{"compound": "Al4Ga3InN2P6", "space_group": "Cm, #8", "method": "GFN1-xTB (tight binding)", "volume per atom [A^3/atom]": 20.3}
{"compound": "AgSbSn", "space_group": "F-43m, #216", "method": "sX-LDA", "volume per atom [A^3/atom]": 25.7}
{"compound": "S3Se3SnTi2", "space_group": "P3m1, #156", "system": "-0.5% uniaxial strain along [1-100]", "method": "r2SCAN+rVV10", "volume per atom [A^3/atom]": 22.0}
{"compound": "Kr", "space_group": "Fm-3m", "system": "+3% biaxial strain in the (111) plane", "method": "rVV10", "volume per atom [A^3/atom]": 44.0}
{"compound": "Pt4CuAl3", "space_group": "Pmmm", "system": "at 1.5 GPa", "method": "r2SCAN", "volume per atom [A^3/atom]": 13.9}
{"compound": "AgIn2NiPd2", "space_group": "P3m1, #156", "system": "-2% biaxial strain in the (11-20) plane", "method": "PBEsol", "volume per atom [A^3/atom]": 15.5}
{"compound": "Ru6Cd5P", "space_group": "Immm", "method": "PBEsol", "volume per atom [A^3/atom]": 15.6}
{"compound": "Fe2Mn5Ni7", "space_group": "P4/mmm, #123", "system": "+1.2% biaxial strain in the (001) plane", "method": "SevenNet-l3i5 (machine-learned potential)", "volume per atom [A^3/atom]": 12.1}
{"compound": "MnGa2Al6", "space_group": "P-62c", "method": "PBEsol", "volume per atom [A^3/atom]": 15.3}
{"compound": "hexagonal Pd2Si", "system": "-1% biaxial strain in the (11-20) plane", "method": "PET-OMAD-S (machine-learned potential)", "volume per atom [A^3/atom]": 13.8, "experimental value": "unstrained Pd2Si (P-62m): volume = 13.94 Å³/atom (diffraction)"}
{"compound": "FeIr2Mo", "space_group": "P4/mmm, #123", "method": "LDA", "volume per atom [A^3/atom]": 13.2}
{"compound": "AgFeSnSe4", "space_group": "Imma", "method": "PET-OMat-S (machine-learned potential)", "volume per atom [A^3/atom]": 23.0}
{"compound": "AlAsIn2Sb2", "space_group": "P3m1, #156", "method": "r2SCAN", "volume per atom [A^3/atom]": 31.0}
{"compound": "Ni6BBi2", "space_group": "Fm-3m", "system": "-0.5% uniaxial strain along [110]", "method": "PBEsol", "volume per atom [A^3/atom]": 12.8}
{"compound": "Rh5Ti2Zn", "space_group": "I4/mmm, #139", "method": "PBEsol", "volume per atom [A^3/atom]": 13.7}
{"compound": "AlN", "space_group": "F-43m", "system": "at 6 GPa", "method": "MEAM (force field)", "volume per atom [A^3/atom]": 10.2, "experimental value": "AlN (P63mc) at ambient pressure: volume = 10.43 Å³/atom (diffraction)"}